Q: What does r2SCAN give for tetragonal LuNi2Ge2 (space group I4/mmm)?
A: The E_f is -0.65 eV atom⁻¹.

Task: estimate the PBE result for orthorhombic CsZnMoF6 (space group Imma).
Answer: maximum atomic magnetic moment μ_max 1.67 Bohr magnetons, magnetization 0.00 T and E(lowest non-FM order) − E(FM) -8 meV per magnetic atom

Task: estimate the r2SCAN result for hexagonal Nb2NiC (space group P6_3/mmc).
Answer: net magnetic moment μ 0.00 μB per atom

Task: estimate the r2SCAN result for orthorhombic terbium manganite (TbMnO3) (space group Pnma).
Answer: volume 11.4 A^3/atom
Experimentally, TbMnO3 (Pnma) has a volume of 11.49 Å³/atom (diffraction).

Task: estimate the r2SCAN result for CsCu4Se3 (space group P4/mmm).
Answer: theoretical electronic band gap 0.00 eV

Q: What does r2SCAN+rVV10 give for orthorhombic Tl2Cu2SiSe4 (space group Ibam)?
A: The shear modulus G is 16.5 GPa and the modulus of elasticity in tension is 43.4 GPa.

Task: estimate the r2SCAN+rVV10 result for monoclinic Li3PaSe4 (space group C2/m).
Answer: density 5.45 g/cm^3 and E_coh per atom 4.32 eV atom⁻¹

Task: estimate the r2SCAN result for trigonal U2O2Se (space group P-3m1).
Answer: maximum atomic magnetic moment μ_max 2.13 Bohr magnetons, magnetization 0.00 T, Fermi-level spin polarization magnitude 0.0 % and E(lowest non-FM order) − E(FM) -216 meV per magnetic atom

Q: What does r2SCAN give for hexagonal RbAg4As2 (space group P6_3/mmc)?
A: The E_f is -0.14 eV atom⁻¹.

Task: estimate the PBE result for trigonal SrMg2As2 (space group P-3m1).
Answer: density 3.74 g/cm^3, energy relative to competing phases -127 meV atom⁻¹ and E_coh per atom 3.08 eV atom⁻¹

Q: What does r2SCAN+D4 give for N2S3O (space group Cc)?
A: The net magnetic moment μ is 0.00 μB per atom.

Task: estimate the r2SCAN+U, with Eu²⁺ and U = 5 eV result for rhombohedral Eu2PCl (space group R-3m).
Answer: position of the lowest unoccupied 4f level (r2SCAN+U) 9.3 eV and highest filled 4f level in r2SCAN+U -0.8 eV